DFT results

1. monoclinic Cr1 Na2 Sc1 Se4 (P2/m, monoclinic), neutral vacant sodium site (site 1 of 2), 32-atom cell: DFT-PBEsol (remark: doubtful: the moment doesn't fit the electron count, so bands are partly filled on this k-mesh) net spin magnetisation per cell 11.29 Bohr magnetons, largest atomic spin magnetic moment 2.890 Bohr magnetons
2. D022 TiAl3, manganese-on-titanium substitution, 1 in 9: DFT-PBEsol (remark: doubtful) net spin magnetisation per cell 1.713 Bohr magnetons
3. monoclinic Bi2 Br2 Ca2 Se1 Te3 (Cm, monoclinic): r²SCAN+D3(BJ) calculated E_gap 1.66 eV
4. monoclinic Sb6 Se4 Te5 (C2/m, monoclinic): HSE06+D3(BJ) calculated E_gap 0.15 eV
5. orthorhombic Fe2 Mn1 Ni9 (Cmmm, orthorhombic): DFT (r2SCAN) D(E) averaged from about 0.4 eV below to about 0.4 eV above EF 0.540 states/eV per atom, spin polarization near EF -46.61 %, largest atomic spin magnetic moment 3.659 Bohr magnetons
6. Sc3GeTe2 (Fddd): DFT (r2SCAN) formation energy from the elements -1.28 eV atom⁻¹
7. monoclinic Pb5 S5 Sn1 Te1 (Cm, monoclinic): hybrid DFT (HSE06) calculated largest gap near EF 1.450 eV, calculated energy gap between occupied and unoccupied states 1.450 eV
8. tetragonal Ru1 Zn3 (I4/mmm, tetragonal): PET-OMat-S (machine-learned potential) average volume per atom 13.9 Å³ per atom; vs measured: volume = 13.80 Å³/atom (293 K, diffraction)
9. In2GaAl3Sb6 (P-4m2), neutral In vacancy, 24-atom cell, from the pure elements: AM05 (remark: doubtful: it includes the strain energy of another functional's geometry) defect formation enthalpy ΔHf 2.54 eV
10. Mg1 Ni2 Si2, slab model of the (100) surface, about 11 Å thick (on the ordered crystal's own axes), with In for the outermost Mg: DFT (LDA) D(E) averaged from about 0.2 eV below to about 0.2 eV above EF 0.448 states/eV per atom
11. Na2ScSbSe4 (P2/m): DFT (r2SCAN) (remark: doubtful) directionally averaged hole effective mass (harmonic mean) 0.361 m_0
12. Cu3Zn (P63/mmc), (10-10) surface, 8.8 Å film: DFT (r2SCAN) calculated E_gap 0.00 eV
13. fluorite-type PtSn2 (Fm-3m, cubic), titanium-on-tin substitution, 1 in 16: WC (remark: doubtful: it includes the strain energy of another functional's geometry) energy of substitution -0.65 eV
14. K2CdGeSe4 (I-42m), (100) surface, 4.0 Å film: hybrid DFT (HSE06) calculated smallest valence-to-conduction band gap at the same k-point 3.146 eV
15. trigonal P2 Sr1 Zn2 (P-3m1, trigonal), indium-on-zinc substitution, 1 in 12: DFT (LDA) (remark: doubtful: it includes the strain energy of another functional's geometry) energy of substitution 1.10 eV
16. Rh4Co (C2/m): r²SCAN-L magnetic moment per atom 0.47 μB per atom
17. orthorhombic Cu2GeSe3, phosphorus-on-copper substitution, 1 in 10: DFT (r2SCAN) energy of substitution 2.66 eV
18. tetragonal Hf3 Mo1 Ru2 (P4/mmm, tetragonal), (110)-oriented surface, 4.5 Å film: hybrid DFT (HSE06) (remark: doubtful: it includes the strain energy of another functional's geometry) surface energy 2.29 J/m²
19. tetragonal Au2 Ru1 Y3 (P4/mmm, tetragonal): DFT (r2SCAN) D(E) averaged from about 0.4 eV below to about 0.4 eV above EF 0.551 states/eV per atom
20. hexagonal Fr2 Rb1 Sb1 (P63/mmc, hexagonal): PET-MAD-S 1.6 (machine-learned potential) shear modulus (VRH average) 5.14 GPa, E_VRH 13.57 GPa, elastic stiffness c11 18.38 GPa, elastic stiffness c12 10.07 GPa, elastic stiffness c13 7.07 GPa, elastic stiffness c33 29.50 GPa
21. tetragonal Sc1 Te1 (P4/nmm, tetragonal), (110)-oriented surface, 5.6 Å film: r²SCAN+SOC D(E) averaged from about 0.2 eV below to about 0.2 eV above EF 0.655 states/eV per atom
22. Cd2Zn4SSe5 (Cm): hybrid DFT (HSE06) average nearest-neighbor distance around Se (CN = 4) 2.521 Å
23. tetragonal Cl1 P1 Zn2 (I-42d, tetragonal): PBEsol+D3(BJ) electron effective mass 0.18 m_0
24. monoclinic Ga1 Mo1 O3 (C2/c, monoclinic), (110)-oriented surface, 13.4 Å film: r²SCAN+rVV10 (remark: not the ground state) largest atomic spin magnetic moment 1.948 Bohr magnetons
25. hexagonal Ge2 Hf1 Rh3 (P63/mmc, hexagonal), (10-10)-oriented surface, 3.7 Å film: DFT-PBEsol D(E) averaged from about 0.2 eV below to about 0.2 eV above EF 0.724 states/eV per atom
26. trigonal Ca1 I6 Rb1 V1 (P312, trigonal): hybrid DFT (HSE06) magnetic moment per atom 0.22 μB per atom
27. tetragonal I1 N3 Rb2 (P4/mbm, tetragonal), (100)-oriented surface, 15.5 Å film: HISS calculated smallest valence-to-conduction band gap at the same k-point 5.420 eV
28. orthorhombic Al1 Ga3 P2 Sb2 (Cmm2, orthorhombic), boron-on-gallium substitution (site 2 of 2), 1 in 12: DFT (r2SCAN) energy of substitution 1.60 eV
29. monoclinic Mo4 Nb2 Ta1 W1 (P2/m, monoclinic): DFT (r2SCAN) average nearest-neighbor distance around Nb (CN = 8) 2.774 Å, average nearest-neighbor distance around W (CN = 8) 2.760 Å
30. hexagonal In1 Pt3 (P63/mmc, hexagonal), (0001)-oriented surface, 9.2 Å film: DFT (r2SCAN) work function Φ 5.16 eV
31. La4PdPt3P2As2O4 (Fmm2): DFT (r2SCAN) calculated E_gap 0.00 eV
32. tetragonal Ni3 Ta2 (P4/nmm, tetragonal), (110)-oriented surface, 4.4 Å film: r²SCAN+rVV10 surface energy 2.61 J/m²